Formula, Space group, Case, Functional, Result, experimental value
CrSn2O6, P42/mnm, -0.8% uniaxial strain along [110], r²SCAN, a 4.623 angstrom; unit-cell parameter c 9.422 angstrom; volumetric mass density 6.356 g/cm3; mean nearest-neighbor separation 1.947 angstrom; shortest O–neighbor distance in the first coordination shell 1.895 angstrom; first-shell O bond distance (max.) 2.091 angstrom, -
ordered Cd0.5Hg0.5S0.5Se0.5, "Ima2, orthorhombic", -, r²SCAN, a 8.539 angstrom; cell length b 8.529 angstrom; unit-cell parameter c 12.08 angstrom; volumetric mass density 6.401 g/cm3; mean nearest-neighbor separation 2.588 angstrom; shortest Hg–neighbor distance in the first coordination shell 2.582 angstrom, -
Ga3ScC3, "P6_3/mmc, hexagonal", -, r²SCAN, a 3.368 angstrom; unit-cell parameter c 17.20 angstrom; volumetric mass density 5.702 g/cm3; mean nearest-neighbor separation 2.087 angstrom, -
coronene, "P2_1/c, monoclinic", 2 GPa, HSE06+D3, a 9.661 angstrom; cell length b 4.561 angstrom; unit-cell parameter c 15.10 angstrom; volumetric mass density 1.599 g/cm3; mean nearest-neighbor separation 1.190 angstrom; shortest C–neighbor distance in the first coordination shell 1.078 angstrom, "C24H12 (P21/c): a = 10.085, b = 4.691 Å (single crystal, 295 K, single-crystal X-ray diffraction, on the paper's own axes)"
C34H44, "P-1, triclinic", 0.5 GPa, HSE06+D3, a 5.266 angstrom; cell length b 8.370 angstrom; unit-cell parameter c 14.73 angstrom; volumetric mass density 1.215 g/cm3; mean nearest-neighbor separation 1.128 angstrom; shortest C–neighbor distance in the first coordination shell 1.079 angstrom, "C34H44 (P-1): a = 5.392, b = 8.66, c = 15.19 Å (single crystal, 223.2 K, single-crystal X-ray diffraction, on the paper's own axes)"
L12 Co3Al, -, magnetic configuration: parallel, PBEsol, a 3.527 angstrom; volumetric mass density 7.715 g/cm3; mean nearest-neighbor separation 2.494 angstrom, -
magnesium orthotitanate, "Imma, orthorhombic", "biaxial ε∥ = -2.4%, (010) plane", HSE06, a 5.731 angstrom; cell length b 12.24 angstrom; unit-cell parameter c 8.246 angstrom; volumetric mass density 3.686 g/cm3; mean nearest-neighbor separation 1.883 angstrom; shortest Ti–neighbor distance in the first coordination shell 1.789 angstrom, "unstrained Mg2TiO4 (spinel, Fd-3m): density 3.53 g/cm³ (X-ray density)"
NbTlNa2O4, "I-42m, tetragonal", "biaxial ε∥ = +2%, (110) plane", HSE06, a 5.866 angstrom; unit-cell parameter c 8.040 angstrom; volumetric mass density 4.893 g/cm3; mean nearest-neighbor separation 2.089 angstrom; shortest Tl–neighbor distance in the first coordination shell 2.797 angstrom; first-shell Tl bond distance (max.) 3.406 angstrom, -
YSc3Sb3Te, Amm2, -, r²SCAN, a 4.221 angstrom; cell length b 11.96 angstrom; unit-cell parameter c 8.445 angstrom; volumetric mass density 5.585 g/cm3; mean nearest-neighbor separation 2.937 angstrom, -
magnesium metasilicate post-perovskite, -, 4.5 GPa, HSE06, a 2.665 angstrom; cell length b 9.010 angstrom; unit-cell parameter c 6.603 angstrom; volumetric mass density 4.206 g/cm3; mean nearest-neighbor separation 1.831 angstrom; shortest O–neighbor distance in the first coordination shell 1.776 angstrom, "MgSiO3 (enstatite, Pbca) at ambient pressure: density 3.209 g/cm³ (298 K, specific gravity)"
CrAu2, I4/mmm, -, PBEsol, a 3.395 angstrom; unit-cell parameter c 8.437 angstrom; volumetric mass density 15.22 g/cm3; mean nearest-neighbor separation 2.765 angstrom, -
ordered Hf0.5Zr0.5O2, "Pm, monoclinic", -, PBEsol, a 3.778 angstrom; cell length b 3.431 angstrom; unit-cell parameter c 5.157 angstrom; volumetric mass density 8.290 g/cm3; mean nearest-neighbor separation 2.073 angstrom; interaxial angle β in the conventional cell 90.20 °, -